Calculated properties

compound  space group  experimental value  method  hole effective mass along c [m_0]  hole mass along the b-axis [m_0]  hole effective mass along a [m_0]
α-tin selenide  Pnma, No. 62  hole mass 0.16 m_e (orthorhombic Pnma layered, single crystal, along c, 20 K, ARPES), hole mass 0.15 m_e (orthorhombic, distorted NaCl)  r2SCAN+rVV10  0.24  0.30  0.93